According to TM, Pt substituting for Cu (next to 10 Cu and 2 Rh) in RhCu8 (space group I4/mmm) (1 in 24) (remark: doubtful: it includes the strain energy of another functional's geometry) has a substitution energy of -0.26 eV.
According to rMS-RPBEl, V_Pt[0] (11-fold site) in tetragonal Pt5SiBi (space group P4/mmm) (28-atom cell, from the pure elements) (remark: doubtful: it includes the strain energy of another functional's geometry) has a defect formation energy of 0.98 eV.
At the r2SCAN level, Fe_V (site 4 of 4) in triclinic VOF2 (vanadyl difluoride) (space group P1) (1 in 12) shows a net spin moment of the cell of 15 μB and a largest spin moment on one atom of 4.087 μB.
According to r2SCAN, V_Fe[0] in cubic FeZrF6 (space group Fm-3m) (32-atom cell) (remark: doubtful: the run may have ended in a false, metastable or unconverged electronic or spin state) has a density of states within about 0.4 eV of the Fermi level of 0.278 states/eV per atom.
According to HISS, Hf3Pd4Bi2Sb2 (space group Fmm2) has a computed widest gap near the Fermi level of 0.550 eV and a computed gap between filled and empty levels of 0.550 eV.
According to MACE-MPA-0 (machine-learned potential), tetragonal LaAuGa2Al4 (space group P4/mmm) has a shear modulus (Hill average) of 45.62 GPa, a Young's modulus (Hill average) of 116.9 GPa, an elastic constant C11 of 142.6 GPa, an elastic constant C12 of 46.30 GPa, an elastic constant C13 of 73.31 GPa and an elastic constant C33 of 135.1 GPa.
Measurements on undoped ZnSnO3 (R-3) find an optical gap of 3.7 eV (at an unstated temperature, by optical absorption). At the PBEsol+SOC level, Co substituting for Zn in ilmenite-type ZnSnO3 (space group R-3) (25% Co) (remark: doubtful) shows a computed widest gap near the Fermi level of 0.680 eV.
At the PBEsol level, a neutral Sn-on-Ca antisite (next to 2 In, 3 Ir and 8 Sn) in Ca2Ir2InSn3 (space group Cm) (32-atom cell) shows a density of states within about 0.4 eV of the Fermi level of 0.382 states/eV per atom.
At the LDA level, V_In[0] (site 1 of 2) in monoclinic YScIn2N4 (space group P2/m) (32-atom cell, from the pure elements) (remark: doubtful: it includes the strain energy of another functional's geometry) shows a defect formation energy of 5.74 eV.
According to HSEsol, Cu substituting for Ni in InNiSn (space group F-43m) (1 in 8) has a density of states within about 0.4 eV of the Fermi level of 0.295 states/eV per atom.
At the MACE-MPA-0 (machine-learned potential) level, hexagonal MgScGa (space group P-62m) shows a bulk modulus of 67 GPa.
At the PBEsol level, the (11-20) trigonal Rb2LiAlF6 surface (space group P-3m1) (8.8 Å film) shows an electron affinity of 1.64 eV.
According to HSE06, a neutral S vacancy (6-fold site) in K2TiS3 (space group C2/c) (24-atom cell, from the pure elements) (remark: doubtful: it includes the strain energy of another functional's geometry) has a defect formation energy of 2.82 eV.
In the lab, IrF4 (Fdd2) shows a = 9.64 Å (296 K, X-ray powder diffraction, on the paper's own axes). According to PBEsol, orthorhombic IrF4 (iridium(IV) fluoride) (space group Fdd2) has a lattice constant a of 9.346 Å, a lattice constant b of 9.548 Å, a lattice constant c of 5.860 Å, a density of 6.813 g/cm³, a mean distance to the nearest neighbour of 1.908 Å and a shortest distance between two atoms of 1.864 Å.
At the r2SCAN level, Cl_O in monoclinic YCu2O4 (space group C2/c) (1 in 16) shows a lattice constant a of 8.047 Å, a lattice constant b of 9.727 Å, a lattice constant c of 5.745 Å, a mean distance from the doped site to its 2 nearest neighbours of 2.190 Å and a change in volume per atom of 4.797 %.
At the SevenNet-0 (machine-learned potential) level, monoclinic Zr4Ir4Si3Ge (space group Pm) shows an energy of formation of -1.05 eV per atom.
At the r2SCAN+SOC level, the (110) tetragonal TiPtAu surface (space group I4mm) (11.8 Å film) (remark: doubtful: it includes the strain energy of another functional's geometry) shows a surface energy of 1.54 J/m².
According to r2SCAN+rVV10, orthorhombic CrGaSe3 (space group Cmc21) has a mean electron mass of 0.74 electron masses.
According to HSE06, V_Si[0] (site 1 of 3) in tetragonal Ca2TiPt3Si4 (space group P-4m2) (40-atom cell, from the pure elements) (remark: doubtful: it includes the strain energy of another functional's geometry) has a defect formation energy of 1.34 eV.
According to TM, P_i[0] in triclinic In5AlP3As3 (space group P1) (24-atom cell, from the pure elements) (remark: doubtful: it includes the strain energy of another functional's geometry) has a defect formation energy of 1.93 eV.
According to PBEsol, Sr_Ba in tetragonal Ba2MgZn3Si4 (space group P-4m2) (1 in 8) has a substitution energy of 0.02 eV.
According to r2SCAN, the (110) monoclinic SrRh2As2 surface (space group P21/c) (7.8 Å film) has a mean distance to the nearest neighbour of 2.545 Å, a distance between the film's outermost nuclei of 6.611 Å and a shortest distance between two atoms of 2.342 Å.
According to HSE06, the (11-20) hexagonal RhAl3 surface (space group P63/mmc) (6.4 Å film) has a computed band gap of 0.00 eV.
According to PBEsol, a neutral Sc-on-Co antisite (next to 6 Co, 1 Sc and 7 Ti) in ScTi5Co6 (space group Immm) (24-atom cell) has a density of states within about 0.4 eV of the Fermi level of 1.163 states/eV per atom, a net spin moment of the cell of 0.000 μB and a largest spin moment on one atom of 0.000 μB.